First-principles data

1. YCu2Zn in Pnma, Y_Cu (q = 0) center (9-fold site), supercell of 32 atoms: DFT (r2SCAN) density of states within about 0.4 eV of the Fermi level 0.500 states/eV per atom
2. TbIrSi3 in I4mm: DFT (PBEsol) lattice constant a 4.148 Å, lattice constant c 9.751 Å, density 8.619 g/cm³, mean distance to the nearest neighbour 2.473 Å, shortest distance between two atoms 2.316 Å
3. Cs2NbCl4I2 in I4/mmm: r2SCAN+SOC density of states within about 0.4 eV of the Fermi level 0.755 states/eV per atom
4. Sr2Cu2SSeF2 in P4mm: DFT (PBEsol) volume 16.9 Å³ per atom
5. LaYAgZn in P4mm, (110) surface, 10.2 Å film: DFT (PBEsol) work function 3.23 eV
6. WInO4 in P21/c, F substituting for O (2-fold site), 1 in 16: hybrid DFT (HSE06) (remark: doubtful: it includes the strain energy of another functional's geometry) substitution energy 0.56 eV
7. Cr2Co in I4/mmm, (001) facet, 11.1 Å thick: DFT (PBEsol) work function 5.17 eV
8. Sc6Bi3TeS2 in C2/m: r2SCAN+SOC density of states within about 0.4 eV of the Fermi level 0.531 states/eV per atom
9. Ti5Nb3CN7 in Cm, W_Ti center (site 3 of 4), 1/10 substitution: PET-MAD-S 1.6 (machine-learned potential) substitution energy 3.78 eV
10. Al4NP3 in R3m, (11-20) surface, 9.2 Å film: DFT (LDA) electron affinity 4.62 eV
11. Ga8Te3Se5 in Cm, sheet, 2 layers: DFT (LDA) (remark: doubtful) electron affinity 4.55 eV
12. Cd4Hg3S6Se in R3m, V_Cd (q = 0) center (site 2 of 4), 42-atom supercell, referenced to the pure elements: PET-OMat-S+D3(BJ) (machine-learned potential) defect formation energy 3.77 eV
13. tavorite-type LiNiSO4F: BEEF-vdW largest spin moment on one atom 1.657 μB
14. Al2SiTe in I-42d, (110) facet, 18.9 Å thick: DFT (LDA) (remark: doubtful: it includes the strain energy of another functional's geometry) surface energy 0.78 J/m²
15. GaS (gallium(II) sulfide) in R-3m, Mo_S center, 1/14 substitution: hybrid DFT (HSE06) (remark: doubtful: the run may have ended in a false, metastable or unconverged electronic or spin state) theoretical widest gap near the Fermi level 1.341 eV, theoretical gap between filled and empty levels 0.000 eV [experiment: GaS (3-layer polytype, R-3m): band gap 2.55 eV (film, room-temperature photoluminescence)]
16. YScInN3 in Pmmn: LAK theoretical band gap 1.83 eV
17. Rh6Zn5B in Immm, (001) facet, 12.2 Å thick: r2SCAN+SOC theoretical band gap 0.00 eV
18. Ti3TaAl8 in Amm2, Ag_Ti center (site 1 of 3), 1/9 substitution: DFT (r2SCAN) substitution energy 1.86 eV
19. PtPdSn4 in P4/mmm, Cu_Pt center, 1/4 substitution: hybrid DFT (HSE06) density of states within about 0.4 eV of the Fermi level 0.307 states/eV per atom
20. YAuSi in P6_3/mmc, V_Y (q = 0) center, supercell of 24 atoms: DFT (PBEsol) density of states within about 0.4 eV of the Fermi level 0.515 states/eV per atom
21. TlAuSe in C2/m: optPBE-vdW density of states within about 0.4 eV of the Fermi level 0.107 states/eV per atom
22. Sc2LiGa2 in P4/mbm: HSE12s theoretical band gap 0.00 eV
23. VPdTe4 in Cm: MS0 net moment 0.19 μB per atom
24. Ca3Zn2Si4 in C2/m, (001) facet, 16.2 Å thick: HISS (remark: doubtful: it includes the strain energy of another functional's geometry) surface energy 1.16 J/m²
25. La3Au2Si4 in C2/m: BEEF-vdW (remark: doubtful: it includes the strain energy of another functional's geometry) energy of formation -0.78 eV per atom
26. LaFeF6 in Fm-3m: GW (G0W0 from r2SCAN) theoretical band gap 7.18 eV
27. ordered Cd0.6Hg0.4S0.8Se0.2 in I-4m2, (100) facet, 4.2 Å thick: hybrid DFT (HSE06) electron affinity 3.73 eV
28. NbRu5Al4 in P4/mmm, (110) facet, 6.4 Å thick: PET-OMAD-S (machine-learned potential) surface energy 2.41 J/m²
29. ordered Ba0.5Ca1.5AuO2Cl in Pm: hybrid DFT (HSE06) density 5.258 g/cm³, mean distance to the nearest neighbour 2.271 Å, lattice constant a 6.782 Å, lattice constant b 3.873 Å, lattice constant c 9.715 Å, β of the conventional cell 103.3 °
30. ordered Sn0.2Ge0.6Si0.2 in Cm, N_Ge center (site 1 of 6), 1/18 substitution: r2SCAN+D3(BJ)-ATM substitution energy 1.50 eV
31. ordered PbSe0.5Te0.5 in R3m: DFT (LDA) energy of formation -0.38 eV per atom
32. B4P3Sb in Amm2, V_P (q = 0) center (site 1 of 2), 64-atom supercell, referenced to the pure elements: DFT (r2SCAN) defect formation energy 2.23 eV